Sr2Bi3 (Pnna): calculated and measured properties

### Volume
| source | value | notes |
|---|---|---|
| PET-MAD-S 1.6 (machine-learned potential) | 35.76 Å³/atom | calculated |
| PBEsol | 34.22 Å³/atom | calculated |
| PBE | 36.21 Å³/atom | calculated |
| r²SCAN+rVV10 | 35.05 Å³/atom | calculated |
| r2SCAN | 35.78 Å³/atom | calculated |
| measured | 35.03 Å³/atom | diffraction |